Simulation summary

Compound & Space group & System & Theory & Remark & Result & measured \\
\hline
tetragonal Ba$_{2}$MnO$_{6}$Tc & I4/mmm, no. 139 & - & PBE+U & - & volume 13.9 A^3/atom & - \\
orthorhombic Cu$_{3}$NbS$_{2}$Se$_{2}$ & Cmm2, no. 35 & - & GLLB-SC & doubtful & effective mass of electrons 1.11 m_e & - \\
OZn & - & (0001) in-plane biaxial strain of +3% & B3LYP & - & theoretical direct band gap 2.879 eV & unstrained OZn (adamantine, P63mc): band gap 3.3 eV (300 K) \\
TaW & Cmmm & -1.5% uniaxial strain along [100] & PBEsol & - & a 3.158 Å; b-axis length 4.584 Å; c lattice constant 4.543 Å; mass density 18.42 g/cm3; mean nearest-neighbor separation 2.766 Å; shortest bond length from W to its first coordination sphere 2.766 Å & - \\
Ni5Ge2Si3 & P4/mmm & - & r2SCAN & - & volume 11.8 A^3/atom & - \\
tetragonal AgLiSe & P4/mmm, no. 123 & - & PET-OMAD-S (machine-learned potential) & - & C11 39.76 GPa; C12 16.36 GPa; C13 11.21 GPa; C33 207.2 GPa; C44 0.21 GPa & - \\
trigonal HfMoN$_{2}$ & P$\bar{3}$m1, no. 164 & - & r2SCAN & - & formation energy per atom -1.01 eV per atom & - \\
BaNi2As2O8 & R-3 & - & PBEsol & doubtful & effective mass of electrons 4.30 m_e & - \\
hexagonal AlN & P6$_{3}$/mmc, no. 194 & - & BLYP & - & theoretical direct band gap 4.580 eV & AlN (F-43m): smallest direct gap 5.93 eV (film, spectroscopic ellipsometry) \\
orthorhombic HfO$_{4}$Sn & Cmmm, no. 65 & (001) in-plane biaxial strain of +0.8% & PBE & - & volume 12.9 A^3/atom & - \\
hexagonal CdHf$_{5}$ & P$\bar{6}$2m, no. 189 & - & LDA (VWN) & - & density of states N(E) averaged over approximately E$_{F}$ ± 0.2 eV 0.804 states/eV per atom & - \\
SnPtS2Se2 & P3m1 & - & HSE06@PBE & - & theoretical E$_{g}$ 0.84 eV & - \\
β-Ga$_{2}$Se$_{3}$ & - & (001) in-plane biaxial strain of -1.5% & PET-MAD-S 1.6 (machine-learned potential) & - & energy difference ΔE with respect to the unstrained lattice 2.973 meV/atom; avg. in-plane stress (+ = tension) -1.335 GPa & - \\
KTaO3 & Pm-3m & - & vdW-DF2 & - & volume 13.5 A^3/atom & volume 12.69 Å³/atom (298 K, diffraction) \\
cubic NNb & Fm$\bar{3}$m, no. 225 & - & PW91 & - & volume 11.1 A^3/atom & volume 10.50 Å³/atom (diffraction) \\
hexagonal BaLiP & P$\bar{6}$2m, no. 189 & (0001) in-plane biaxial strain of +2.4% & r²SCAN+SOC & - & volume 26.8 A^3/atom & - \\